tetragonal tungsten disilicide, W-site Mo, doped at 1 in 9, biaxially strained by -2.4% in the (001) plane by r²SCAN+rVV10 => DOS within ~0.4 eV of E$_{F}$ 0.112 states/eV per atom
Co$_{2}$ZrSi$_{2}$ [#139], (100) face, d$_{slab}$ = 7.4 Å by PET-OMat-S (machine-learned potential) => γ$_{surf}$ 2.42 J/m²
InAl2P2As [Imm2], (100) surface, 8.0 Å film by PBE0@PBE => IP 6.23 eV
Al$_{3}$P$_{2}$As [#156], (11-20) face, d$_{slab}$ = 7.8 Å by r2SCAN (remark: doubtful: it includes the strain energy of another functional's geometry) => γ$_{surf}$ 0.96 J/m²
rutile GeO2 [P42/mnm], neutral O vacancy, 24-atom cell, O-rich by PBEsol (remark: doubtful: it includes the strain energy of another functional's geometry) => defect formation enthalpy ΔH$_{f}$ 4.73 eV
TiSnO$_{4}$ [#119], (100) face, d$_{slab}$ = 5.8 Å by PBEsol+U => E$_{vac}$ − E$_{CBM}$ 4.25 eV
TaNbAsP [#44], As-site Si, on 1 of 9 sublattice sites by PBE => DOS within ~0.4 eV of E$_{F}$ 0.264 states/eV per atom
TlAlPAs [#156], neutral missing Tl atom, 36 atoms/cell by PBEsol (remark: doubtful) => net spin magnetisation per cell 0.071 Bohr magnetons, largest single-site spin moment (m$_{max}$) 0.006 Bohr magnetons
gallium(II) sulfide (GaS) [#166] by r²SCAN+D3(BJ) => computed band-gap energy 1.89 eV; vs expt.: GaS (3-layer polytype, R-3m): band gap = 2.55 eV (film, room-temperature photoluminescence)
lithium indium oxide (LiInO$_{2}$) [#141], (001) face, d$_{slab}$ = 9.5 Å by HSE06@PBE => E$_{vac}$ − E$_{CBM}$ 4.02 eV
galena (lead sulfide), (110) face, d$_{slab}$ = 10.6 Å by LAK => IP 4.53 eV; vs expt.: PbS (Fm-3m): ionisation energy = 5 eV (photoemission threshold)
GeSiCSn [#160] by PBEsol => DOS within ~0.2 eV of E$_{F}$ 0.050 states/eV per atom